formula & symmetry & case & theory & result & experimental value \\
\hline
MgMoN2 & P6_3/mmc, No. 194 & - & r²SCAN & atomic volume 9.6 Å³ per atom & volume 9.68 Å³/atom (298 K, diffraction) \\
fluorite-type CoSi2 & - & - & r2SCAN+rVV10 & mean density of states in a window of roughly ±0.2 eV centred on EF 0.323 states/eV per atom; average vF 7.879 10⁵ m/s; direction-averaged Drude plasma frequency 6.567 eV; product of resistivity and electron mean free path, averaged over directions 9.307 10⁻¹⁶ Ω m² & plasma energy 5.8 eV (optical) \\
ordered In0.6Ga0.4P0.8As0.2 & Imm2, No. 44 & -0.5% biaxial strain in the (001) plane & HSE06 & calculated bandgap 1.36 eV & - \\
ordered Sc0.4In0.4Al0.2N & R3m, No. 160 & at 4 GPa & DD-r2SCANH & calculated minimum direct band gap 3.750 eV & - \\
Ni3Sn & P6_3/mmc, No. 194 & +1.6% biaxial strain in the (0001) plane & LDA+SOC & mean density of states in a window of roughly ±0.2 eV centred on EF 0.633 states/eV per atom & - \\
Ta2Ru & P4/mmm & - & r2SCAN+SOC & atomic volume 16.4 Å³ per atom & - \\
Mg2InBi & P4/mmm, No. 123 & - & LDA (VWN) & calculated bandgap 0.00 eV & - \\
IrRhZnAl & F-43m, No. 216 & -2.4% biaxial strain in the (110) plane, other dimensions held & SevenNet-l3i5 (machine-learned potential) & E(ε) − E(0) 24.27 meV per atom; mean in-plane normal stress in the tension-positive convention -12.71 GPa & - \\